First-principles data

crystal; symmetry; case; theory; average volume per atom [Å³/atom]; measured
tetragonal STO; -; -; PBE; 12.2; volume 11.84 Å³/atom (diffraction)
D03-ordered triiron aluminide; -; -; LDA; 11.0; -
ordered MnSe0.5Te0.5; R3m; AFM, alternating (10-10) planes; PBEsol; 25.4; -
CoPd3; P4/mmm; under an applied pressure of 16 GPa; EAM (force field); 13.0; -
CuAu-I Al0.5Ga0.5As; -; -; GFN1-xTB (tight binding); 22.8; -
α-lithium aluminum oxide; -; -1% [0001] uniaxial strain; r2SCAN; 7.9; unstrained LiAlO2 (P41212): volume 10.52 Å³/atom (diffraction)
zinc (Zn); P6/mmm; -; PBE+D3; 14.7; Zn (P63/mmc): volume 15.21 Å³/atom (diffraction)
hexagonal perovskite rubidium nickel chloride; -; -2% equibiaxial strain in (0001); PBEsol; 23.0; unstrained RbNiCl3 (P63/mmc): volume 24.74 Å³/atom (diffraction)
La2PdNiAl6; P4mm; -; PBE; 20.0; -
KMo2AgC2; P-6m2; +1.5% [0001] uniaxial strain; PW91; 16.0; -
lithium hexafluoromanganate(IV) (Li2MnF6); P4_2/mnm; -; PBE; 10.8; Li2MnF6 (P-3m1): volume 10.44 Å³/atom (diffraction)
CaLa2TiO6; P21/c; -1.5% uniaxial strain along [010]; MACE-MPA-0 (machine-learned potential); 13.7; -
Cs2FBr; R-3m; -; revPBE+D3(BJ); 38.1; -
MoSSe; Cm; -; PBE+D3(BJ); 18.5; -
Pb4SnSe5; I4/mmm; +0.8% [001] uniaxial strain; PET-OMAD-S (machine-learned potential); 28.2; -
tantalum diselenide (TaSe2); P6_3/mmc; under an applied pressure of 1 GPa; optB88-vdW; 22.5; TaSe2 (P63/mmc) at ambient pressure: volume 21.58 Å³/atom (diffraction)
Pt2NiCuAl12; P3m1; under an applied pressure of 20 GPa; MACE-MPA-0 (machine-learned potential); 13.7; -
Cr3O4; Fd-3m; at 8 GPa; MACE-MPA-0 (machine-learned potential); 10.7; -
ordered Mg0.125Cd0.875Se0.375Te0.625; Cm; -; PET-OMAD-S (machine-learned potential); 31.6; -
stannite-type CFTSe; -; -1.5% [110] uniaxial strain; PBEsol; 22.2; -
hafnium ditelluride (HfTe2); P-3m1; -; LDA; 27.4; -
ordered Ba0.5Sr0.5TiO3; Cm; -; PBEsol; 12.2; -
MgCoO2; Cm; -; rigid-ion Morse (force field); 12.0; -
ordered Cd0.2Hg0.8S; R3m; -0.8% equibiaxial strain in (0001); SevenNet-l3i5 (machine-learned potential); 26.7; -